Hf2SnSiO8 (space group I-4m2) was studied in GGA-PBEsol, where its average electron effective mass equals 0.53 m_0.
BaSrTi2O6 (space group Fm-3m) (+1% uniaxial strain along [110], other dimensions held) was studied in PET-OMAD-S (machine-learned potential), where its ΔE vs. the undeformed cell equals 1.225 meV per atom and its uniaxial stress (+ tensile, − compressive) equals 3.174 GPa.
Within GGA-PBE, Li2Si (space group R-3m) is found to have a DOS within ~0.2 eV of EF of 0.184 states/eV per atom.
WPt (space group Pmma) was studied in DFT-LDA, where its volume equals 15 Å³ per atom.
Within GGA-PBEsol, MnFePtNi9 (space group P4mm) is found to have a total magnetic moment per atom of 1.0 μ_B/atom.
GdN (space group Fm-3m) (at 8 GPa) was studied in r²SCAN, where its total magnetic moment per atom equals 3.5 μ_B/atom. In experiments on GdN (Fm-3m) at ambient pressure, the saturation moment per atom is 3.3 μB (0 K).
Within r²SCAN, NbWSi4 (space group Amm2) (+2.4% biaxial strain in the (010) plane) (remark: doubtful) is found to have a ΔE vs. the undeformed cell of 16.58 meV per atom.
CdZnSeTe (space group Pm) (+1% biaxial strain in the (001) plane) was studied in PBEsol+D3, where its mh* (harmonic average over directions) equals 0.182 m_0.
beta-cristobalite SiO2 (space group I-42d) (+1% biaxial strain in the (001) plane, other dimensions held) was studied in GGA-PBE (remark: without LO-TO splitting), where its maximum zone-center phonon frequency (no LO-TO splitting) equals 1109 cm^-1. Experiment gives unstrained SiO2 (P42/mnm) a highest zone-centre phonon of 966.2 cm⁻¹ (Raman).
HfSnSi2O8 (space group I-4m2) (-1.5% uniaxial strain along [001]) was studied in GGA-PBEsol, where its volume equals 11 Å³ per atom.
Within GGA-PBE, Hf2Ti2AlN3 (space group P-3m1) (+1.5% biaxial strain in the (0001) plane, other dimensions held) is found to have a DOS within ~0.4 eV of EF of 0.305 states/eV per atom.
Within GGA-PBEsol, ZrGeO4 (space group I-4m2) is found to have a frequency of the lowest Γ-point optical mode (negative values denote imaginary frequencies) of 153.3 cm^-1, an orientationally averaged electronic relative permittivity εr,∞ of 4.422, a direction-averaged n(0) of 2.103 and a ne − no of 0.021.
Within PET-MAD-S 1.6+D3(BJ) (machine-learned potential), La4LuSc3O12 (space group P-1) is found to have a volume of 13 Å³ per atom.
Within CHGNet 0.3.0+D3(BJ) (machine-learned potential), Ga6AlInP8 (space group Pm) (+1.6% uniaxial strain along [010]) is found to have a volume of 21 Å³ per atom.
A 2D sheet of Mo2S3Se (+1.5% uniaxial strain along a shortest lattice vector) was studied in GGA-PBE, where its mh* (harmonic average over directions) equals 2.908 m_0, its ΔE vs. the undeformed cell equals 2.296 meV per atom and its in-plane uniaxial stress (+ tensile, − compressive) equals 1.669 N/m.
Ga2AlSb3 (space group P3m1) was studied in DFT-LDA (remark: without LO-TO splitting), where its maximum zone-center phonon frequency (no LO-TO splitting) equals 327 cm^-1.
L11 CuPt (space group R-3m) was studied in DFT-LDA, where its DOS within ~0.2 eV of EF equals 0.431 states/eV per atom and its average Fermi velocity equals 7.322 10⁵ m/s.
MoTaW2 (space group Cmm2) was studied in WC, where its DOS within ~0.2 eV of EF equals 0.389 states/eV per atom and its average Fermi velocity equals 7.393 10⁵ m/s.
ZnSc2Se2Te2 (space group C2) was studied in SevenNet-l3i5 (machine-learned potential), where its shear modulus (VRH average) equals 9.91 GPa, its Young's modulus E in the Hill approximation equals 26.09 GPa, its Poisson's ratio (Hill) equals 0.317, its aggregate compressional wave velocity VP equals 2.984 km/s, its vt (polycrystal) equals 1.546 km/s and its θD from elastic constants equals 161.4 K.
GeAs2S2Te2 (space group R3m) (at 1.5 GPa) was studied in DFT-LDA (remark: doubtful), where its DOS within ~0.2 eV of EF equals 0.119 states/eV per atom.
TaWNbP3 (space group Cm) was studied in PET-OMAD-S (machine-learned potential), where its frequency of the lowest Γ-point optical mode (negative values denote imaginary frequencies) equals 113.2 cm^-1.
AlB2N3 (space group Imm2) (+1.5% shear strain between [010] and [001]) was studied in mBJ, where its average electron effective mass equals 0.43 m_0.
Within GGA-PBEsol, LiLaW2O8 (space group I-4) is found to have a unit-cell parameter a of 5.294 Å, a unit-cell parameter c of 11.26 Å, a calculated density of 6.748 g/cm3 and an average nearest-neighbor distance ⟨dNN⟩ of 1.905 Å.
SnC2O6 (space group C222) was studied in MACE-MPA-0 (machine-learned potential) (remark: doubtful: it relaxed to a cell whose proportions differ from the given one's by over 8%), where its frequency of the lowest Γ-point optical mode (negative values denote imaginary frequencies) equals -137.3 cm^-1.